{"formula": "manganese(III) oxide", "sg": "No. 204", "xc": "r2SCAN", "net magnetic moment [μB/atom]": 1.10}
{"formula": "Rb2TaBr6", "sg": "No. 225", "xc": "r²SCAN+rVV10", "density [g/cm³]": 4.80, "energy above competing phases [meV/atom]": -17, "cohesive energy [eV/atom]": 3.61}
{"formula": "Ni5U2O12", "sg": "No. 148", "xc": "r²SCAN+rVV10", "net magnetic moment [μB/atom]": 0.42}
{"formula": "Li5MnN4", "sg": "No. 111", "xc": "r2SCAN", "net magnetic moment [μB/atom]": 0.00}
{"formula": "Cu2ZnI4", "sg": "P-42m", "xc": "r²SCAN+rVV10", "volume [Å³/atom]": 30.2}
{"formula": "LiB6C", "sg": "C2/m", "xc": "r2SCAN", "net magnetic moment [μB/atom]": 0.00}
{"formula": "KMgInSb2", "sg": "No. 119", "xc": "r²SCAN+rVV10", "formation energy [eV/atom]": -0.50}
{"formula": "TlAgF2", "sg": "No. 123", "xc": "r2SCAN", "density [g/cm³]": 8.03, "energy above competing phases [meV/atom]": 71, "cohesive energy [eV/atom]": 3.16}
{"formula": "TlScSe2", "sg": "No. 166", "xc": "r²SCAN+rVV10", "volume [Å³/atom]": 25.6}
{"formula": "ScCuSn", "sg": "No. 186", "xc": "optB86b-vdW", "calculated band gap [eV]": 0.00}
{"formula": "AlH8PO8", "sg": "No. 120", "xc": "r²SCAN+rVV10", "net magnetic moment [μB/atom]": 0.00}
{"formula": "titanium dioxide", "sg": "No. 62", "xc": "PBE", "net magnetic moment [μB/atom]": 0.00}
{"formula": "Cu5Co2O7", "sg": "No. 12", "xc": "r²SCAN+U", "density [g/cm³]": 6.38}
{"formula": "Na2CuTe2", "sg": "I4/mmm", "xc": "r²SCAN+rVV10", "net magnetic moment [μB/atom]": 0.00}
{"formula": "LiAuCl2", "sg": "No. 166", "xc": "HSE06", "calculated band gap [eV]": 3.97}
{"formula": "Cs2MgBrCl3", "sg": "Pnma", "xc": "HSEsol", "calculated least direct gap [eV]": 6.01, "density [g/cm³]": 3.16, "energy above competing phases [meV/atom]": 39}
{"formula": "Ta3Ru", "sg": "Pm-3n", "xc": "r2SCAN", "net magnetic moment [μB/atom]": 0.00}
{"formula": "HeSiO2", "sg": "No. 46", "xc": "PBE0", "calculated least direct gap [eV]": 9.56, "density [g/cm³]": 2.12, "energy above competing phases [meV/atom]": 17}
{"formula": "Li7N2Br", "sg": "No. 166", "xc": "HSE06", "calculated band gap [eV]": 2.46}
{"formula": "GeH3AsO6", "sg": "No. 7", "xc": "r²SCAN+rVV10", "formation energy [eV/atom]": -1.30}
{"formula": "NaCo2CrS4", "sg": "No. 156", "xc": "HSE06", "band gap by HSE06 [eV]": 2.27}
{"formula": "CdGaAlS4", "sg": "I-4", "xc": "HSEsol", "formation energy [eV/atom]": -0.95}
{"formula": "RbFeN2", "sg": "No. 227", "xc": "r2SCAN", "net magnetic moment [μB/atom]": 0.00}
{"formula": "YCo(BO3)2", "sg": "R-3", "xc": "PBE", "density [g/cm³]": 4.42, "energy above competing phases [meV/atom]": 68, "cohesive energy [eV/atom]": 6.39}
{"formula": "Cs2NaUCl6", "sg": "No. 225", "xc": "r²SCAN+rVV10", "remark": "the magnetic order is undecided", "largest atomic moment [μB]": 2.68, "magnetisation [T]": 0.11, "lead of parallel spins over the best other order [meV per magnetic atom]": 0.0}
{"formula": "SrOs2O6", "sg": "No. 162", "xc": "HSE06", "calculated least direct gap [eV]": 2.47, "density [g/cm³]": 7.43}
{"formula": "KCr(SeO4)2", "sg": "C2/m", "xc": "r2SCAN", "spin polarisation of a current along its best direction [%]": 0.0, "largest altermagnetic splitting [eV]": 0.00, "mean altermagnetic splitting [eV]": 0.000}
{"formula": "π-lutetium borate", "xc": "r2SCAN", "density [g/cm³]": 7.44, "energy above competing phases [meV/atom]": -42, "cohesive energy [eV/atom]": 7.14, "measured": "LuBO3 (phase not stated): density 6.9 g/cm³"}
{"formula": "BeScAlS4", "sg": "No. 14", "xc": "r²SCANh", "volume [Å³/atom]": 19.8}
{"formula": "NaLi(BF4)2", "sg": "No. 38", "xc": "r²SCAN0", "formation energy [eV/atom]": -3.25}
{"formula": "K5Na3Pt4As8", "sg": "No. 25", "xc": "r²SCAN+rVV10", "formation energy [eV/atom]": -0.58}
{"formula": "manganese arsenide", "sg": "No. 216", "xc": "r2SCAN", "volume [Å³/atom]": 23.4, "measured": "MnAs (Pnma): volume 16.73 Å³/atom (diffraction)"}